DFT results

Ga2SeS (P6_3mc), nanosheet, 2 ML by HSE06@PBE → calculated band gap 2.6 eV
Ga5P2As2Sb (Imm2) by HSE06+D3(BJ)-ATM → calculated band gap 1.3 eV
LiPd2Sn (Fm-3m), (110) surface plane, 6.7 Å thick film by DFT (PBE) → calculated band gap 0.0 eV
Ge2HfSi3N8 (Pm) by DFT (PBEsol) → calculated band gap 2.7 eV
IrAuIn4 (R-3m), (11-20) surface plane, 9.2 Å thick film by DFT (PBE) → calculated band gap 0.0 eV
MgSc2S4 thiospinel by PBE0 → calculated band gap 3.3 eV [experiment: band gap = 3.0 eV (powder, 300 K, optical)]
HfO2, (100)-cut slab, thickness of about 10 Å, with substitution of the outermost O by Se by HSE06@PBE → calculated band gap 1.7 eV
Ga2PAs (Pmn2_1), (100) surface plane, 5.9 Å thick film by HSE06@PBE → calculated band gap 1.6 eV [experiment: bulk Ga2PAs (alloy, F-43m): band gap = 2.0 eV (300 K)]
Sb2Te3 (Immm) by PBE+D3(BJ) → calculated band gap 0.0 eV [experiment: Sb2Te3 (phase not stated): band gap = 0.3 eV (thermal gap, slowly crystallized samples; zero gap also reported)]
B2 CoFe by DFT (PBE) → calculated band gap 0.0 eV [experiment: CoFe (phase not stated): band gap = 0 eV (metallic, no gap)]
Ga3PAs2 (Imm2), (100) surface plane, 5.9 Å thick film by HSE03 → calculated band gap 0.7 eV
ScNbC2 (R-3m), (11-20) surface plane, 4.8 Å thick film by DFT (PBE) → calculated band gap 0.0 eV
Cd4TeS3 (P-43m) by DFT (PBE) → calculated band gap 0.7 eV
rhombohedral GeSe, nanosheet, 3 ML by HSE06 hybrid DFT (remark: doubtful: the step to a band edge, which was taken from another method's bands, may not hold here) → calculated band gap 0.0 eV [experiment: GeSe (Pnma): band gap = 1.26 eV (nanostructure, 4 layers, diffuse reflectance)]
ferroelectric LiTaO3 by r2SCAN+D3(BJ)-ATM → calculated band gap 4.4 eV [experiment: band gap = 4.53 eV (powder, diffuse reflectance)]
Bi3SbS2TeSe3 (Cm) by HSE06@PBE → calculated band gap 0.6 eV
BN (P-6m2), nanosheet, 2 ML by PBE0@PBE → calculated band gap 6.4 eV [experiment: BN (P-6m2): optical gap = 5.83 eV (film, 1 layer, UV-vis absorption)]
BaNi2P2 (I4/mmm), (100) surface plane, 4.0 Å thick film by DFT (PBE) → calculated band gap 0.0 eV [experiment: bulk BaNi2P2 (122 type, I4/mmm): band gap = 0 eV (a metal, no gap)]
GdVO4 (I41/amd), (110) surface, 10.3 Å film by DFT (PBE) → calculated band gap 2.7 eV
Mg7SiN6 (Ibam) by GLLB-SC → calculated band gap 3.5 eV
AlCu, (110)-cut slab, thickness of about 8 Å, with substitution of the outermost Al by In by DFT (PBEsol) → calculated band gap 0.0 eV
TaW2Mo2 (C2/m), (100) surface plane, 19.4 Å thick film by rev-vdW-DF2 → calculated band gap 0.0 eV
Tl2ZnI2Cl2 (P2_1) by PBE0 → calculated band gap 5.0 eV
BaCaTiRuO6 (Pmmm) by r2SCAN meta-GGA → calculated band gap 0.0 eV
wurtzite GaP, (10-10) surface plane, 10.0 Å thick film by HSE06@PBE → calculated band gap 2.1 eV [experiment: GaP (P63mc): band gap = 2.19 eV (nanostructure, film, 10 K, photoluminescence excitation)]
TiIrBr6 (C2) by PBE+D3(BJ) → calculated band gap 0.0 eV
BaCaSi4 (C222_1) by DFT (PBE) → calculated band gap 0.0 eV
AlBP2, sheet by HSE06@PBE → calculated band gap 2.3 eV
AlSe (C2/m), nanosheet, 2 ML by HSE06@PBE → calculated band gap 2.2 eV
MgCd2SeTe2 (Cm), (010) surface plane, 11.2 Å thick film by r2SCAN meta-GGA → calculated band gap 2.1 eV
CsCl-type CsH (Pm-3m) by HSEsol → calculated band gap 3.4 eV [experiment: CsH (Fm-3m): band gap = 4.4 eV (at zero pressure)]
PbSn4Se5 (I4/mmm), (110) surface plane, 12.0 Å thick film by DFT (PBEsol) → calculated band gap 0.4 eV